Simulation summary

compound, symmetry, case, theory, remark, result, lab value
CuNbP₂O₈, #11, for T = 300 K, r2SCAN, -, phonon thermal conductivity along the a axis 3.3 W/m-K; κph ∥ b 4.1 W/m-K; κph ∥ c 3.1 W/m-K, -
Rb2Cd(CO3)2, R-3m, -, r2SCAN, without LO-TO splitting, top zone-centre optical mode 1400 cm-1, -
SrN₂H₄, #14, -, r2SCAN, -, average second-order on-site IFC of Sr atoms 109 N/m; average second-order on-site IFC of N atoms 499 N/m; average second-order on-site IFC of H atoms 245 N/m, -
La3Y13O24, C2, -, r2SCAN, -, elastic stiffness C11 224 GPa; elastic stiffness C12 106 GPa; elastic stiffness C13 89.7 GPa; elastic stiffness C22 206 GPa; elastic stiffness C23 110 GPa; elastic stiffness C33 228 GPa, -
antifluorite Mg₂Si, -, -, r2SCAN, without LO-TO splitting, top zone-centre optical mode 285 cm-1, highest zone-centre phonon = 267 cm⁻¹ (at 300 K)
CdMgTeSe, #160, holes in the valence band, HSE06+SOC, -, thermoelectric power at 300 K and a carrier density of 1e+18 cm⁻³ 431 uV/K; thermoelectric power at 300 K and a carrier density of 1e+19 cm⁻³ 241 uV/K; thermoelectric power at 300 K and a carrier density of 1e+20 cm⁻³ 87 uV/K; thermoelectric power at 300 K and a carrier density of 1e+21 cm⁻³ 20 uV/K, -
Al₂V₅C₃, #166, -, r2SCAN, -, average second-order on-site IFC of V atoms 286 N/m; average second-order on-site IFC of Al atoms 125 N/m; average second-order on-site IFC of C atoms 303 N/m, -
ScZr3O, Pm-3m, -, r2SCAN, -, plasma frequency ωp 4.2 eV; Fermi velocity vF (rms) 0.35 ×10⁶ m/s; electron–phonon coupling-weighted log-average phonon energy ħω_log 17 meV; α²F(ω)/ω-weighted RMS phonon energy 21 meV; EPC constant λ × second moment of the phonon energy ⟨ω²⟩ 350 meV²; median phonon energy weighted by α²F(ω)/ω 17 meV, -